r2SCAN, from the optical spectrum gives tetragonal intermetallic Dy2Ni2Sn (P4/mbm, tetragonal) a plasma frequency ωp of the free electrons of 4.07 eV.

r²SCAN predicts that NiSi2 (Fm-3m) has an E_f of -0.34 eV per atom. In the lab, NiSi2 (Fm-3m) shows a formation enthalpy of -86.5 kJ/mol (298 K).

r²SCAN gives the (211) face of tetragonal intermetallic MgSn (P4/mmm, tetragonal) an E_vac − EF of 3.85 eV.

perturbation theory (r2SCAN) gives WSe2 (R3m) an ε∞ (AMSET input) of 11.7.

r2SCAN+D4 predicts that rhombohedral Bi2Se3 (R-3m, rhombohedral) has an average volume per atom of 29.4 A^3/atom. As measured, Bi2Se3 (R-3m) has a volume of 28.38 Å³/atom (diffraction).

perturbation theory (r2SCAN) predicts that alpha′-Ga2S3 (Cc, monoclinic) has an ε∞ (AMSET input) of 5.5.

Boltzmann equation in r2SCAN+rVV10 predicts that Bi4Te5S (R-3m) (temperature: 300) has a directionally averaged lattice thermal conductivity κL at 300 K from the r2SCAN phonon BTE of 1.54 W/(m K), a mean relative spectral width of the phonon modes at 300 K from Boltzmann transport theory at the r²SCAN level of 2.77 % and a relative coherence contribution to the lattice thermal conductivity at 300 K (BTE, r2SCAN) of 10.15 %.

r²SCAN predicts that hexagonal V2SiC (P63/mmc, hexagonal) has a r2SCAN square-wire resistivity ρ (w = 8 nm, T = 300 K, any SOC correction included) of 41.8 μΩ cm, a Drude relaxation time at 300 K (r2SCAN, with any spin-orbit correction) of 18.3 fs, an electrical resistivity due to phonon scattering at 77 K in the Ziman approximation, using r2SCAN with any correction for spin-orbit interaction of 1.51 μΩ cm, a r2SCAN plasma energy including any spin-orbit correction of 3.47 eV, a phonon-limited TCR at 300 K (r2SCAN, including any SOC correction) of 0.466 % per K and a r2SCAN electrical resistivity anisotropy ratio (max/min, including any SOC correction) of 1.10.